With r2SCAN, we obtain for CaZnNI in R3m, #160 a density of 5.240 g cm⁻³, an average nearest-neighbor distance of 2.512 Å, a lattice parameter a of 3.639 Å, a c-axis length of 20.42 Å and an average nearest-neighbor distance at the 3-coordinate Ca site of 2.468 Å.

Calculations on NbCrN2 in P4/mmm, #123 with PBEsol yield a V/N of 10 Å3/atom.

Calculations on Li2ZrWO6 in R3 (-4.5% biaxial strain in the (0001) plane, other dimensions held) with SevenNet-0+D3(BJ) (machine-learned potential) yield an energy relative to the unstrained structure of 39.52 meV/atom and an average in-plane normal stress (+ tensile, − compressive) of -13.76 GPa.

With PET-MAD-S 1.6 (machine-learned potential), we obtain for BaSrF4 in R-3m, #166 (remark: without LO-TO splitting) a highest Γ-point phonon frequency of 305 1/cm.

With r2SCAN, we obtain for Na6PBi in P-6m2 a V/N of 27 Å3/atom.

With HSE06, we obtain for La2PbSnO6 in R-3, #148 a theoretical energy gap of 3.6 eV.

With r2SCAN, we obtain for rock-salt SrO in Fm-3m, #225 (at 20 GPa) (remark: without LO-TO splitting) a highest Γ-point phonon frequency of 308 1/cm. When SrO (Fm-3m) at ambient pressure is measured, the highest zone-centre phonon is 224.2 cm⁻¹ (TO mode).

Calculations on Mg2HgZnO4 in I4mm with MACE-MPA-0 (machine-learned potential) yield a formation enthalpy of -1.8 eV/atom.